First-principles data

- Mg4Pd3Cu [Cmcm]: DFT-HSE06 (remark: doubtful: it includes the strain energy of another functional's geometry) formation energy -0.67 eV atom⁻¹
- Fe$_{2}$NiSn$_{3}$ [No. 65]: DFT (LDA) formation energy -0.16 eV atom⁻¹
- Ag$_{3}$AsSe$_{3}$ [No. 161]: DFT-r2SCAN formation energy -0.14 eV atom⁻¹ [experiment: formation enthalpy -102 kJ/mol, or -0.151 eV per atom (at 298 K, by electromotive force measurements)]
- CuNbO$_{3}$ [No. 148]: DFT (LDA) formation energy -2.12 eV atom⁻¹
- SbSeBr [P3m1], P3m1 order with 25% unlike pairs: rev-vdW-DF2 formation energy -0.40 eV atom⁻¹
- FeMnNi$_{3}$Pt$_{3}$ [No. 12]: DFT-r2SCAN formation energy -0.34 eV atom⁻¹
- ScCoBC [Pmc21]: BEEF-vdW (remark: doubtful: it includes the strain energy of another functional's geometry) formation energy -0.33 eV atom⁻¹
- Sb$_{4}$Te$_{3}$ [No. 166]: DFT-HSE06 formation energy -0.08 eV atom⁻¹